Calculated properties

[HSE06] BeS3Zn2 [P3m1, trigonal] (remark: doubtful): electron effective mass = 0.24 m_e
[PBEsol+SOC] IrTa [Cmcm, orthorhombic] (remark: doubtful: it includes the strain energy of another functional's geometry): formation energy = -0.56 eV/atom
[r2SCAN] BrF2Na [P63/mmc, hexagonal], at 16 GPa: lattice constant a = 3.329 Å, lattice constant c = 11.49 Å, density = 4.243 g/cm³, mean distance to the nearest neighbour = 1.988 Å, shortest distance from F to its first shell of neighbours = 1.939 Å, longest distance from F to its first shell of neighbours = 1.939 Å
[optB88-vdW] Al5As2BiP2 [R3m, rhombohedral], -1.5% biaxial strain in the (0001) plane: density of states within about 0.2 eV of the Fermi level = 0.093 states/eV per atom, energy relative to the unstrained cell = 4.792 meV/atom, mean in-plane stress, positive in tension = -2.109 GPa
[r2SCAN+D3(BJ)] GaP [P42/mnm, tetragonal]: volume = 21.1 Å³/atom [measured: GaP (F-43m): volume = 20.24 Å³/atom (diffraction)]
[PBEsol] Br3CsSn [R-3c, rhombohedral]: formation energy = -1.36 eV/atom
[HSE06] Ir2PtTi3 [P4/mmm, tetragonal], -2.4% biaxial strain in the (001) plane: lowest optical phonon at the zone centre (negative if imaginary) = 64.40 cm⁻¹
[optPBE-vdW] Ga2AlP2As [P-3m1], at 1.5 GPa: volume = 17.8 Å³/atom
[r2SCAN+D3(BJ)] MgS [P4/nmm, tetragonal]: theoretical band gap = 3.17 eV
[MACE-MPA-0 (machine-learned potential)] YRhAuCu [Pmmm] (remark: without LO-TO splitting): highest zone-center phonon = 192 cm-1
[HSE06] HfNbN2 [P-3m1] (remark: doubtful: it includes the strain energy of another functional's geometry): formation energy = -1.47 eV/atom
[HSE06] MgNbPt2 [P4/mmm, tetragonal]: formation energy = -0.87 eV/atom
[HSE06] ZnCd3S2Te2 [Cm]: theoretical band gap = 1.42 eV
[HSE06] AgCrHf [P4/nmm, tetragonal], on the lattice of HfNbAg: lowest optical phonon at the zone centre (negative if imaginary) = -85.99 cm⁻¹
[SG4] ordered Cd0.5Zn0.5S0.75Te0.25 [R3m, rhombohedral] (remark: without LO-TO splitting): highest zone-center phonon = 326 cm-1
[r2SCAN+D3(BJ)] HfSSe [P3m1, trigonal], at 6 GPa (remark: without LO-TO splitting): highest zone-center phonon = 351 cm-1